[rev-vdW-DF2] PtSeTe (P3m1, #156), (11-20) face, 9.8 Å thick film: calculated band-gap energy = 0.0 eV
[revTPSS] KSnAs (P6_3mc, #186), (10-10) face, 14.2 Å thick film: calculated band-gap energy = 0.0 eV [experiment: bulk KSnAs (P63mc): optical gap 0.65 eV (from a Tauc plot for an indirect gap, at an unstated temperature, by diffuse reflectance)]
[PBE] IrCoNiCu (Pmm2, #25), (1 1 0) face, 6.4 Å thick film: calculated band-gap energy = 0.0 eV
[PBE] Mg3Hg3Se5S (Cm, #8): calculated band-gap energy = 0.3 eV
[PBE] WS2, isolated sheet: calculated band-gap energy = 0.0 eV
[r²SCAN] MgHgS2 (P4/mmm, #123), (1 1 0) face, 13.6 Å thick film: calculated band-gap energy = 0.0 eV
[PW91] Ta6GaGe (Pm-3, #200): calculated band-gap energy = 0.0 eV
[HSE06@PBE] wurtzite ZnTe (P6_3mc, #186): calculated band-gap energy = 2.2 eV [experiment: ZnTe (P63mc): band gap 2.3 eV (nanostructure, micro-photoluminescence of single nanowires at room temperature)]
[HSE06@PBE] In2AlGaO6 (R3): calculated band-gap energy = 3.4 eV
[HSE06] CsCl-type CsH, (1 1 0) face, 10.9 Å thick film: calculated band-gap energy = 2.7 eV [experiment: CsH (Fm-3m): band gap 4.4 eV (at zero pressure)]
[PBEsol0] Ga3AlIn2N6 (P31m, #157): calculated band-gap energy = 3.1 eV
[HSE06@PBE] gamma-GaSe (R3m, #160), isolated sheet, 1L: calculated band-gap energy = 2.8 eV [experiment: GaSe (R3m): band gap 3.0 eV (film, doped, 2 layers, 77 K, Scanning tunnelling spectroscopy)]
[HSE06@PBE] ZrPCl (P3m1, #156), isolated sheet, 2 ML: calculated band-gap energy = 2.1 eV
[HSE06@PBE] Al2GaP3 (Cmc2_1, #36): calculated band-gap energy = 2.4 eV
[HSE06@PBE] WMoO4 (Cm, #8), isolated sheet, 2 ML: calculated band-gap energy = 1.8 eV
[PBEsol] Sb, (11-20)-oriented film, ~11 Å thick, outermost Sb replaced by As (remark: doubtful: the gap is so narrow that the bands may be crossed or inverted): calculated band-gap energy = 0.1 eV
[LDA] rock-salt InN (Fm-3m, #225) (remark: doubtful: the gap is so narrow that the bands may be crossed or inverted): calculated band-gap energy = 0.0 eV [experiment: InN (wurtzite, P63mc): band gap 0.67 eV (300 K)]
[r2SCAN+D4] MgCdI4 (C2/m, #12), isolated sheet, 1L: calculated band-gap energy = 2.8 eV
[PBEsol] FeCo, (110)-oriented film, ~8 Å thick, outermost Co replaced by Mo: calculated band-gap energy = 0.0 eV
[r²SCAN] SnSi2Ge3 (P3m1, #156) (remark: doubtful: the gap is so narrow that the bands may be crossed or inverted): calculated band-gap energy = 0.1 eV
[HSE06@PBE] MgSnSiO5 (Amm2, #38): calculated band-gap energy = 4.2 eV
[HSE06] Ge2N2O (Cmc2_1, #36), (0 1 0) face, 8.8 Å thick film: calculated band-gap energy = 2.9 eV
[HSE06] TiO2(B) (C2/m, #12): calculated band-gap energy = 4.3 eV [experiment: band gap 3.0 eV (TiO2 (B), n-type)]
[PBE0@PBE] BNbO4 (I4_1/amd, #141), (1 1 0) face, 6.7 Å thick film: calculated band-gap energy = 5.4 eV
[PBE0@PBE] beta-GaN, (1 1 0) face, 9.5 Å thick film: calculated band-gap energy = 3.6 eV [experiment: bulk GaN (zinc-blende, F-43m): band gap 3.27 eV (approximate value)]
[mBJ] CdZnGeO4 (Pmc2_1, #26): calculated band-gap energy = 2.9 eV
[PBE+D3(BJ)] FeOCl-type HfNCl, isolated sheet, 1L: calculated band-gap energy = 2.2 eV [experiment: bulk HfNCl (β, R-3m): band gap 3.5 eV (indirect, approximate)]
[r²SCAN] CdGe3S4 (R3m): calculated band-gap energy = 0.0 eV
[HSE06] NaSnN (P6_3mc, #186): calculated band-gap energy = 1.8 eV
[HSE06@PBE] WSe2, isolated sheet: calculated band-gap energy = 2.2 eV
[HSE06] Bi, (0001)-oriented film, ~8 Å thick, outermost Bi replaced by Sb (remark: doubtful: the step to a band edge, which was taken from another method's bands, may not hold here): calculated band-gap energy = 0.0 eV
[HSE06+D3(BJ)] B1 LiCl, (1 1 0) face, 3.6 Å thick film: calculated band-gap energy = 6.5 eV [experiment: bulk LiCl (NaCl structure, Fm-3m): band gap 9.4 eV]